Simulation summary

Calculations on TiWSSe$_{3}$ (space group P3m1) with rVV10 yield an elastic constant C33 of 50.69 GPa, an elastic constant C44 of 15.96 GPa and a Poisson's ratio (Hill average) of 0.235.
Measurements on unstrained BP (zinc blende, F-43m) find a highest zone-centre phonon of 794 cm⁻¹ (300 K, Raman scattering). Calculations on BP (space group P$\bar{6}$m2) (-3% axial strain in the [1$\bar{1}$00] direction) with LDA (remark: without LO-TO splitting) yield a highest zone-center phonon frequency of 1036 cm⁻¹.
Measurements on VB2 (P6/mmm) find a formation enthalpy of -212.1 kJ/mol (298 K, solute-solvent drop calorimetry). With r2SCAN-L, we obtain for VB$_{2}$ (space group R$\bar{3}$m) a formation energy of -0.34 eV per atom.
With r2SCAN, we obtain for Ta$_{2}$WNi (space group P4/mmm) a volume of 15.6 Å³ per atom.